Calculated properties

crystal  symmetry  system  method  remark  result  experiment
Ga6Al2P3As5  Pm  neutral Ga-on-Al antisite (site 1 of 2), 32-atom cell  DFT-HSE06  -  calculated largest gap near EF 1.906 eV; calculated E_gap (HOMO-LUMO) 1.906 eV  -
TeOF2  Pca21, no. 29  substitutional nitrogen impurity at the oxygen site (N_O), with 25% nitrogen  B3LYP  doubtful  calculated largest gap near EF 2.170 eV  -
Sn4Ge2STe5  P3m1, no. 156  neutral tin monovacancy (V_Sn) (site 1 of 4), 36-site supercell  DFT-HSE06  -  calculated largest gap near EF 0.600 eV; calculated E_gap (HOMO-LUMO) 0.000 eV  -
TiSe2O6  R3, no. 146  substitutional vanadium impurity at the titanium site, substituted fraction x = 1/4  HSE06+D3(BJ)  doubtful  calculated largest gap near EF 2.750 eV  -
Ga5Al3AsSb7  Pmm2, no. 25  substitutional tin impurity at the aluminum site (Sn_Al) (site 2 of 3), substituted fraction x = 1/6  DFT-r2SCAN  -  calculated largest gap near EF 0.473 eV; calculated E_gap (HOMO-LUMO) 0.000 eV  -
Sc4HfTiO10  Cm, no. 8  neutral scandium monovacancy (V_Sc) (site 3 of 4), 48-site supercell  DD-RSH-CAM  -  calculated largest gap near EF 2.460 eV; calculated E_gap (HOMO-LUMO) 1.850 eV; net magnetic moment of the simulation cell (spin only) 3 μ_B; maximum site-projected spin moment 0.872 μ_B  -
kawazulite (Bi2Te2Se)  -  substitutional rhenium impurity at the bismuth site (Re_Bi), substituted fraction x = 1/14  r²SCAN0  doubtful: the k-mesh, or the interpolation on it, may be too coarse  calculated largest gap near EF 0.916 eV; calculated E_gap (HOMO-LUMO) 0.916 eV  undoped Bi2Te2Se (R-3m): band gap = 0.3 eV
Mn2Cr3FeO8  R-3m, no. 166  neutral manganese monovacancy (V_Mn), 28-site supercell  HISS  doubtful  calculated largest gap near EF 1.355 eV  -
Ag2In2SiS6  Cc, no. 9  -  HLE16  -  calculated largest gap near EF 2.359 eV; calculated E_gap (HOMO-LUMO) 2.359 eV  optical gap = 2.0 eV (single crystal, 300 K)
Rb4HCl3  Cmmm  S substituting for Cl (site 1 of 2), 1 in 12  vdW-DF-cx  -  calculated largest gap near EF 3.797 eV; calculated E_gap (HOMO-LUMO) 0.000 eV  -
scheelite-type HfGeO4  -  substitutional arsenic impurity at the germanium site (As_Ge), with 25% arsenic  HSE03  -  calculated largest gap near EF 2.711 eV; calculated E_gap (HOMO-LUMO) 1.422 eV; net magnetic moment of the simulation cell (spin only) 1 μ_B; maximum site-projected spin moment 0.188 μ_B  -
wolframite-type GaTaO4  P2/c  Fe substituting for Ga, 1 in 4  B3PW91  doubtful: the moment doesn't fit the electron count, so bands are partly filled on this k-mesh  calculated largest gap near EF 0.826 eV; calculated E_gap (HOMO-LUMO) 0.000 eV; net magnetic moment of the simulation cell (spin only) 1.751 μ_B; maximum site-projected spin moment 1.738 μ_B  undoped GaTaO4 (P2/c): band gap = 4.61 eV (powder, diffuse reflectance)
AgCuAsO4  I-4, no. 82  -  DFT-HSE06  -  calculated largest gap near EF 2.536 eV; calculated E_gap (HOMO-LUMO) 2.536 eV; maximum site-projected spin moment 0.770 μ_B  -
EuHBr  P4/nmm, no. 129  substitutional selenium impurity at the bromine site (Se_Br), substituted fraction x = 1/8  HSE12  -  calculated largest gap near EF 1.925 eV; calculated E_gap (HOMO-LUMO) 0.435 eV; net magnetic moment of the simulation cell (spin only) 55 μ_B; maximum site-projected spin moment 6.842 μ_B  -
MgCd4S2Se3  Cm, no. 8  substitutional nitrogen impurity at the sulfur site (N_S) (next to 4 Cd), substituted fraction x = 1/6  DFT-HSE06  -  calculated largest gap near EF 1.570 eV; calculated E_gap (HOMO-LUMO) 0.000 eV  -
Cd5S2Se3  C2, no. 5  neutral oxygen interstitial defect (O_i), 40-site supercell  DD-RSH-CAM  -  calculated largest gap near EF 2.026 eV; calculated E_gap (HOMO-LUMO) 2.026 eV  -
perovskite YGaO3  -  substitutional titanium impurity at the yttrium site (Ti_Y), substituted fraction x = 1/8  DFT-HSE06  -  calculated largest gap near EF 3.124 eV; calculated E_gap (HOMO-LUMO) 3.124 eV; net magnetic moment of the simulation cell (spin only) 1 μ_B; maximum site-projected spin moment 0.822 μ_B  -
AuAgF6  P312, no. 149  substitutional copper impurity at the silver site (Cu_Ag), substituted fraction x = 1/6  AM05  -  calculated largest gap near EF 0.350 eV; calculated E_gap (HOMO-LUMO) 0.350 eV  -
Zr2Sn2S3Se5  P3m1, no. 156  neutral tin-on-selenium antisite defect (Sn_Se) (site 5 of 5), 36-site supercell  DFT-HSE06  doubtful: the moment doesn't fit the electron count, so bands are partly filled on this k-mesh  calculated largest gap near EF 0.261 eV; calculated E_gap (HOMO-LUMO) 0.000 eV; net magnetic moment of the simulation cell (spin only) 2.5 μ_B; maximum site-projected spin moment 0.692 μ_B  -
Al6Ge5  R-3c  -  mBEEF  -  calculated largest gap near EF 0.730 eV; calculated E_gap (HOMO-LUMO) 0.730 eV  -
CdAl2SnO6  R3, no. 146  -  r²SCANh  -  calculated largest gap near EF 3.783 eV; calculated E_gap (HOMO-LUMO) 3.783 eV  -
Pb6Se5Te  Pmmm  neutral Te-on-Se antisite (site 3 of 3), 24-atom cell  RS-DDH  -  calculated largest gap near EF 0.509 eV; calculated E_gap (HOMO-LUMO) 0.509 eV  -
antifluorite Mg2C  -  substitutional cadmium impurity at the magnesium site (Cd_Mg), substituted fraction x = 1/32  DFT-HSE06  -  calculated largest gap near EF 1.441 eV; calculated E_gap (HOMO-LUMO) 1.441 eV  -
V2AgO6  P-1  neutral Ag vacancy, 36-atom cell  r²SCAN0  -  calculated largest gap near EF 1.528 eV; calculated E_gap (HOMO-LUMO) 0.926 eV; net magnetic moment of the simulation cell (spin only) 1 μ_B; maximum site-projected spin moment 0.342 μ_B  -
MgCdZn8Te10  P1, no. 1  neutral zinc monovacancy (V_Zn) (site 2 of 8), 40-site supercell  DFT-r2SCAN  doubtful: the moment doesn't fit the electron count, so bands are partly filled on this k-mesh  calculated largest gap near EF 1.482 eV; calculated E_gap (HOMO-LUMO) 0.000 eV  -
Ca2PtO4  Pbam, no. 55  substitutional nitrogen impurity at the oxygen site (N_O) (next to 2 Pt), substituted fraction x = 1/16  r²SCAN0  -  calculated largest gap near EF 3.554 eV; calculated E_gap (HOMO-LUMO) 3.554 eV; net magnetic moment of the simulation cell (spin only) 1 μ_B; maximum site-projected spin moment 0.690 μ_B  -
CuInSiSe4  I-4, no. 82  substitutional aluminum impurity at the silicon site (Al_Si), substituted fraction x = 1/5  DFT-HSE06  -  calculated largest gap near EF 2.153 eV; calculated E_gap (HOMO-LUMO) 0.000 eV  -
Zn6SSe2Te3  Cm, no. 8  neutral sulfur-on-tellurium antisite defect (S_Te) (site 2 of 3), 24-site supercell  DFT-PBEsol  -  calculated largest gap near EF 0.511 eV; calculated E_gap (HOMO-LUMO) 0.511 eV  -
CaTiN2  Pmmn  P substituting for N (6-fold site), 1 in 16  CAM-B3LYP  -  calculated largest gap near EF 4.439 eV; calculated E_gap (HOMO-LUMO) 4.439 eV  -
Al8As3Sb5  Pm, no. 6  neutral aluminum monovacancy (V_Al) (site 4 of 6), 64-site supercell  WC  -  calculated largest gap near EF 0.535 eV; calculated E_gap (HOMO-LUMO) 0.000 eV  -
MgAl2O4  Cmcm  Pb substituting for Mg, 1 in 6  DFT-r2SCAN  -  calculated largest gap near EF 3.884 eV; calculated E_gap (HOMO-LUMO) 3.884 eV  -
delafossite CuGaO2  R-3m, no. 166  substitutional niobium impurity at the gallium site (Nb_Ga), with 14.3% niobium  HISS  -  calculated largest gap near EF 1.779 eV; calculated E_gap (HOMO-LUMO) 1.511 eV  undoped CuGaO2 (R-3m): band gap = 2.55 eV (powder, optical absorption)